Calculated properties

crystal & space group & system & theory & remark & CBM depth below vacuum [eV] & observed \\
\hline
HfSSe & P2/m, No. 10 & freestanding sheet, 2 ML & PBE+D3(BJ) & - & 5.2 & - \\
3R-MoTe$_{2}$ & - & freestanding sheet, 2 ML & LDA & doubtful & 4.0 & MoTe2 (P63/mmc): electron affinity 4.14 eV (film, 5.6 nm, UPS valence edge combined with the Tauc gap) \\